| formula | space group | system | functional | remark | result | measured |
|---|---|---|---|---|---|---|
| MgAs2 | Pna21 | - | r²SCAN | - | energy of formation -0.4 eV/atom | - |
| Pb4CdSTe4 | R-3m | +3% uniaxial strain along [1-100], other dimensions held | MACE-MPA-0 (machine-learned potential) | - | energy relative to the unstrained cell 4.931 meV/atom; uniaxial stress, positive in tension 1.506 GPa | - |
| Cu2ZnPbO4 | C2/m | - | r²SCAN | - | mean distance from the Pb site to its 6 nearest neighbours 2.211 Å | - |
| ZrNbCN | P4/mmm | - | r²SCAN | - | density of states within about 0.2 eV of the Fermi level 0.362 states/eV per atom; mean Fermi velocity 7.865 10⁵ m/s; Drude plasma energy (mean over directions) 7.304 eV; Drude plasma energy (in the basal plane) 7.345 eV; Drude plasma energy (along c) 7.221 eV; resistivity times mean free path, ρλ (mean over directions) 7.634 10⁻¹⁶ Ω m² | - |
| Cr2CSn | P63/mmc | - | GGA-PBEsol | - | density of states within about 0.2 eV of the Fermi level 0.780 states/eV per atom; spin polarisation near the Fermi level 14.33 %; shear modulus (Hill average) 67.03 GPa; Young's modulus (Hill average) 177.4 GPa; elastic constant C11 250.3 GPa; elastic constant C12 139.8 GPa | - |
| CuSi2P3 | Imm2 | at 12 GPa | SOGGA | - | theoretical band gap 0.0 eV | - |
| ordered HgSe0.25Te0.75 | P3m1 | on the lattice of Hg4STe3 | GGA-PBEsol | - | lowest optical phonon at the zone centre (negative if imaginary) 14.58 cm⁻¹ | - |
| Rb2AgNbO4 | I-42m | - | TM | - | mean electron mass 0.57 m_e | - |
| indium monobismuthide (InBi) | P4/nmm | +2.25% shear strain between [100] and [001] | HSE | doubtful | density of states within about 0.2 eV of the Fermi level 0.209 states/eV per atom | - |
| zinc-blende ZnS | - | - | r²SCAN+D4 | - | static permittivity 8 | static permittivity 8.6 (β, 300 K) |
| Au2AgZn4 | R-3m | - | PET-MAD-S 1.6 (machine-learned potential) | - | elastic constant C44 14.28 GPa; Poisson's ratio (Hill average) 0.399; longitudinal speed of sound in a polycrystal 3.247 km/s; transverse speed of sound in a polycrystal 1.334 km/s; elastic Debye temperature 175.7 K | - |
| CsAuMnTe2 | Cmme | on the lattice of CsAuHgTe2 | LDA | - | largest spin moment on one atom 4.212 μB | - |
| InGa2Sb3 | Imm2 | - | PET-OMat-S (machine-learned potential) | - | lowest optical phonon at the zone centre (negative if imaginary) 43.68 cm⁻¹; mean lattice thermal conductivity at 300 K 10.42 W/(m K); mean lattice thermal conductivity at 300 K with a single isotope of each element 10.50 W/(m K) | - |
| B5PAsSb3 | R3m | -0.75% biaxial strain in the (10-10) plane | r²SCAN | - | lowest optical phonon at the zone centre (negative if imaginary) 72.73 cm⁻¹ | - |
| Ti3Ag2Ga | P4/mmm | - | SG4 | - | energy of formation -0.2 eV/atom | - |
| RbNaCdF6 | P312 | - | SCAN+rVV10 | - | volume 18 Å³/atom | - |
| NbGe2 | Fddd | - | GGA-PBEsol | - | bulk modulus 154 GPa | - |
| VNbSiGe | Pmm2 | - | HSE | - | lowest optical phonon at the zone centre (negative if imaginary) 153.0 cm⁻¹ | - |
| CrRh4 | I4/m | -1% uniaxial strain along [100] | AM05+SOC | - | density of states within about 0.2 eV of the Fermi level 1.125 states/eV per atom; largest spin moment on one atom 1.891 μB; largest orbital moment on one atom, in size 0.017 μB | - |
| Mn5Rh | P-62m | - | GGA-PBEsol | without LO-TO splitting | top optical phonon 282 cm-1 | - |
| Cs2GaCl5 | I4mm | on the lattice of Cs2InCl5 | r²SCAN | - | mean distance to the nearest neighbour 2.636 Å; mean distance from the Ga site to its 5 nearest neighbours 2.313 Å | - |
| MnPtBr6 | R-3 | - | vdW-DF-cx | not the ground state; doubtful: it includes the strain energy of another functional's geometry | energy of formation -0.6 eV/atom | - |
| CuSn2 | Fm-3m | - | r²SCAN+rVV10 | - | Drude plasma energy (mean over directions) 8.851 eV; Drude plasma energy (in the basal plane) 9.134 eV; Drude plasma energy (along c) 8.255 eV; resistivity times mean free path, ρλ (mean over directions) 8.519 10⁻¹⁶ Ω m²; resistivity times mean free path, ρλ (in the basal plane) 8.032 10⁻¹⁶ Ω m²; resistivity times mean free path, ρλ (along c) 9.692 10⁻¹⁶ Ω m² | - |
| ScHfZr2 | P4/mmm | - | mBEEF | - | volume 23 Å³/atom | - |
| AlPt | P4/mmm | - | r²SCAN-L | doubtful | mean Fermi velocity 9.620 10⁵ m/s | - |
| antimony oxysulfide (Sb2OS2) | Cmc21 | - | rVV10 | - | volume 22 Å³/atom | Sb2OS2 (P-1): volume 21.36 Å³/atom (diffraction) |
| CsKS | R-3m | - | TASK | doubtful | hole mass (harmonic mean over directions) 3.710 m_e | - |
| NiWO4 | P2/c | - | r²SCAN | not the ground state; without LO-TO splitting | top optical phonon 876 cm-1 | highest zone-centre phonon 887 cm⁻¹ (powder, Raman scattering) |
| Cd2Hg3Te5 | R3m | - | LDA | - | volume 34 Å³/atom | - |
| CsLiHgTe2 | Cmme | - | r²SCAN | - | static permittivity 9 | - |
| ordered Ge0.5Si0.5C | P-4m2 | +1.2% biaxial strain in the (001) plane | PBEsol+D3(BJ) | - | energy relative to the unstrained cell 3.791 meV/atom; mean in-plane stress, positive in tension 4.602 GPa | - |
| Mg2LaTaO6 | C2/m | - | r²SCAN | - | volume 13 Å³/atom | - |